Computed values

Calculations on Pd$_{4}$S (P-42$_{1}$c) with PET-OMat-S (machine-learned potential) (remark: without LO-TO splitting) yield a top optical phonon of 298 cm-1.
Calculations on TiNH (F-43m) with HSE06 yield a theoretical smallest direct gap of 1.415 eV.
Calculations on SrMg$_{2}$In (F-43m) with PET-OMAD-S (machine-learned potential) yield a bulk modulus of 32 GPa.
Experimentally, ZnO (P63mc) has a volume of 11.90 Å³/atom (298 K, diffraction). With Tersoff (force field), we obtain for ZnO (I4cm) (remark: doubtful: it relaxed to a cell whose proportions differ from the given one's by over 8%) a volume of 14.3 Å³/atom.
Calculations on Si$_{4}$C$_{3}$Ge (I-42m) (+1% [110] uniaxial strain, lateral dimensions fixed) with PBEsol yield an energy relative to the unstrained cell of 1.316 meV/atom and a uniaxial stress, positive in tension of 3.457 GPa.
Calculations on LaCePt$_{2}$In$_{6}$ (Amm2) with PBEsol yield a mean distance from Ce to its 12 nearest neighbours of 3.416 Å.
Measurements on YAu2 (I4/mmm) find a formation enthalpy of -253.8 kJ/mol (high-temperature direct synthesis calorimetry). With PBEsol, we obtain for YAu$_{2}$ (I4/mmm) an energy of formation of -0.87 eV/atom.
Calculations on MgNb2Ru3 (P4/mmm) with r2SCAN+rVV10 yield a volume of 15.5 Å³/atom.
With rVV10, we obtain for GePTe$_{3}$ (R-3) a lowest optical phonon at the zone centre (negative if imaginary) of 36.34 cm⁻¹.
With DD-RSH-CAM, we obtain for Cs2Cu2Cl2IBr (Amm2) (+3% uniaxial strain along [001]) a theoretical band gap of 5.19 eV.
Calculations on Ba$_{2}$S$_{3}$ (P-1) with PBEsol yield an energy of formation of -1.69 eV/atom.
With PET-MAD-S 1.6 (machine-learned potential), we obtain for Sr2RuRhSi2 (P-4m2) a lowest optical phonon at the zone centre (negative if imaginary) of 104.1 cm⁻¹.
Calculations on SbAl3P4 (P3m1) with HSE06 yield an energy of formation of -0.36 eV/atom.
With r2SCAN+D3(BJ), we obtain for W2Se3Te (P-6m2) a bulk modulus of 51 GPa.
With HSE06, we obtain for IrNi$_{7}$ (Fm-3m) (remark: without LO-TO splitting) a top optical phonon of 288 cm-1.
Calculations on Cu$_{2}$AlBiO$_{6}$ (R3) with PBEsol yield a theoretical band gap of 0.00 eV.
With HISS, we obtain for Pb$_{3}$SnSe$_{3}$S (Cm) (remark: doubtful: the cells may differ in a second way, such as a distortion that only some of them made, so their differences needn't come from the stated change) a hole mass (harmonic mean over directions) of 0.139 m_e.
Calculations on YPd$_{2}$AgGa$_{2}$ (P-3m1) with r2SCAN+SOC yield a volume of 17.9 Å³/atom.
With PBEsol, we obtain for Ba$_{2}$TiFeO$_{6}$ (Fm-3m) (remark: doubtful) a longitudinal speed of sound in a polycrystal of 7.077 km/s, a transverse speed of sound in a polycrystal of 4.145 km/s and an elastic Debye temperature of 600.1 K.
With r²SCAN, we obtain for Pd$_{8}$Te (I4/mmm) an energy of formation of -0.14 eV/atom.
With r²SCAN, we obtain for KRhF$_{6}$ (R-3) (at p = 20 GPa) a change in volume of -27.36 %.
With PBEsol, we obtain for GaSb (P4$_{2}$/mnm) a volume of 30.2 Å³/atom.
Calculations on InSbCl$_{6}$ (P312) with HSE06+D3 yield a theoretical band gap of 3.84 eV.
Calculations on ordered PtAl$_{0.5}$Ga$_{0.5}$ (P4/mmm) with r²SCAN yield a density of 13.85 g/cm³, a mean distance to the nearest neighbour of 2.669 Å, a mean distance from Al to its 8 nearest neighbours of 2.669 Å and a mean distance from Ga to its 8 nearest neighbours of 2.669 Å.
With HSE06, we obtain for Ir4NiSi2 (R-3m) a density of states within about 0.2 eV of the Fermi level of 0.420 states/eV per atom.
With optB88-vdW, we obtain for CuGeBi (F-43m) a lowest optical phonon at the zone centre (negative if imaginary) of 66.17 cm⁻¹.
Calculations on CaMo$_{2}$O$_{4}$ (Cmcm) with v2-sregTM yield a density of states within about 0.4 eV of the Fermi level of 0.296 states/eV per atom.
With LDA, we obtain for Mg$_{2}$NiAg (Fm-3m) a density of states within about 0.2 eV of the Fermi level of 0.409 states/eV per atom, a mean Fermi velocity of 8.204 10⁵ m/s, a shear modulus (Hill average) of 33.30 GPa, a Young's modulus (Hill average) of 89.35 GPa, an elastic constant C11 of 109.9 GPa and an elastic constant C12 of 86.14 GPa.
Calculations on Cu$_{2}$Sn$_{2}$As$_{3}$Sb (C2) with BEEF-vdW yield an energy of formation of 0.02 eV/atom.
With r²SCAN, we obtain for SrHfO$_{3}$ (R-3c) a lowest optical phonon at the zone centre (negative if imaginary) of -32.44 cm⁻¹, a mean electronic relative permittivity of 4.078, a long-wavelength refractive index (mean over directions) of 2.019 and a birefringence (extraordinary less ordinary index) of -0.026.
With HSE06, we obtain for ZrPdAuSn (F-43m) a lowest optical phonon at the zone centre (negative if imaginary) of 83.42 cm⁻¹.
With GAM, we obtain for HfTi$_{2}$Zn (P4/mmm) a density of states within about 0.2 eV of the Fermi level of 1.129 states/eV per atom, a mean Fermi velocity of 2.240 10⁵ m/s, a Drude plasma energy (mean over directions) of 3.545 eV, a Drude plasma energy (in the basal plane) of 3.977 eV, a Drude plasma energy (along c) of 2.463 eV and a resistivity times mean free path, ρλ (mean over directions) of 11.35 10⁻¹⁶ Ω m².